First-principles data

Q: What does DFT-LDA give for the neutral As vacancy (V(As)) (site 1 of 3) in Ga4BAs3Sb2 (R3m) (calculated in a cell of 40 atoms) (remark: doubtful: the moment doesn't fit the electron count, so bands are partly filled on this k-mesh)?
A: The total spin moment per cell is 0.553 Bohr magnetons and the largest single-site spin moment (m_max) is 0.145 Bohr magnetons.

Q: What does HSE give for the (11-20) surface of ordered Ba0.5Sr0.5CuSi (P-3m1) (4.1 Å thin film) (remark: doubtful)?
A: The electron work function is 2.81 eV.

Task: estimate the DFT-LDA result for Se substituting for O in Bi2CuO4 (P4/ncc) (1 in 16) (remark: not the ground state; doubtful).
Answer: theoretical largest gap near EF 0.813 eV
Experimentally, undoped Bi2CuO4 (JCPDS 84-1969 phase, P4/ncc) has a band gap of 1.72 eV (powder, UV-vis diffuse reflectance).

Task: estimate the PBEsol+DMFT result for a sheet of CoTeBr (C2/m) (1 layer).
Answer: theoretical energy band gap 0.66 eV

Task: estimate the r2SCAN+rVV10 result for an Ir atom occupying a Pt lattice site (Ir(Pt)) in TiTaPtAl3 (Amm2) (1 of 6 replaced).
Answer: substitution energy 0.59 eV

Task: estimate the r²SCAN result for a Se atom occupying a Te lattice site (Se(Te)) in In3SbTe2 (P-3m1) (1 of 8 replaced).
Answer: lattice constant a 4.343 angstrom, length of lattice vector c 10.64 angstrom, ⟨d⟩ from the doped site to its 6 NNs 3.043 angstrom and lattice volume change on a per-atom basis -1.432 %

Task: estimate the DD-r2SCANH result for Ca substituting for Ba in Ba2SrHf2O7 (I4/mmm) (1 in 4).
Answer: theoretical largest gap near EF 6.348 eV and theoretical energy gap between occupied and unoccupied states 6.348 eV

Task: estimate the HSE result for neutral antisite Pd on the Al sublattice (Pd(Al)) in Pt2PdAl (P4/mbm) (calculated in a cell of 32 atoms).
Answer: D(E) averaged from about 0.4 eV below to about 0.4 eV above EF 0.520 states/eV per atom

Q: What does vdW-DF give for Cu2CdSnS4 (Fmm2)?
A: The hole effective mass (harmonic mean over directions) is 0.242 m_e.

Q: What does r²SCAN give for the neutral Ag vacancy (V(Ag)) (site 2 of 9) in Ag9Cu3Sn4 (Pm) (supercell size: 32 atoms, reference: pure elements)?
A: The formation energy E_f is 0.37 eV.

Task: estimate the rev-vdW-DF2 result for Sr2Au3Zn4Sn (P-4m2).
Answer: D(E) averaged from about 0.4 eV below to about 0.4 eV above EF 0.433 states/eV per atom

Q: What does DFT-LDA give for neutral B in an interstitial position (B(i)) in Zr3N (R-3c) (in the nitrogen-rich limit, using a cell of 32 atoms) (remark: doubtful: it includes the strain energy of another functional's geometry)?
A: The formation energy E_f is -0.82 eV.

Q: What does TASK give for the (10-10) surface of beta-SrCN2 (6.8 Å thin film)?
A: The electron affinity is 1.16 eV.

Task: estimate the OFR2 result for Ta2CS2 (C2/m).
Answer: D(E) averaged from about 0.4 eV below to about 0.4 eV above EF 0.255 states/eV per atom

Q: What does r²SCAN give for the neutral In vacancy (V(In)) (site 2 of 3) in In3Ga4AsSb6 (P1) (calculated in a cell of 28 atoms)?
A: The mean outward relaxation of the nearest neighbours around the defect is -0.362 angstrom and the largest displacement magnitude among host-lattice atoms is 0.565 angstrom.

Q: What does HSE06+D3 give for a sheet of NbSe2Cl2 (P-1) (1 layer)?
A: The electron affinity is 3.75 eV.

Task: estimate the HSE result for Al2MoW4 (R-3m).
Answer: theoretical energy band gap 0.00 eV

Q: What does BEEF-vdW give for the (10-10) surface of Zr2TiAl3 (P63/mmc) (9.3 Å thin film)?
A: The electron work function is 4.03 eV.

Task: estimate the r²SCAN result for the (1 1 0) surface of SrCaMgP2 (Cmc21) (8.2 Å thin film).
Answer: ionization potential (IP) 3.14 eV

Task: estimate the PBEsol+DMFT result for the neutral Ti vacancy (V(Ti)) in TiAgAl2 (P4/mmm) (calculated in a cell of 32 atoms).
Answer: long-time d-shell moment in the paramagnet (maximum over sites) 0.308 Bohr magnetons and largest instantaneous d-shell magnetic moment 1.660 Bohr magnetons

Task: estimate the r²SCAN result for ordered In0.4Ga0.4Al0.2Sb (I-4m2).
Answer: theoretical smallest direct gap 0.430 eV

Task: estimate the GGA-PBEsol result for ordered Sn0.25Ge0.5Si0.25Te2 (P-4).
Answer: volume 33.2 Å³/atom

Q: What does GGA-PBEsol give for neutral antisite La on the Y sublattice (La(Y)) in LaYPd5Ga2 (P4/mmm) (supercell size: 36 atoms, reference: pure elements)?
A: The formation energy E_f is 0.03 eV.

Q: What does DFT-LDA give for a Co atom occupying a Ni lattice site (Co(Ni)) in Y3NiAl3 (P-1) (1 of 4 replaced)?
A: The D(E) averaged from about 0.4 eV below to about 0.4 eV above EF is 0.847 states/eV per atom.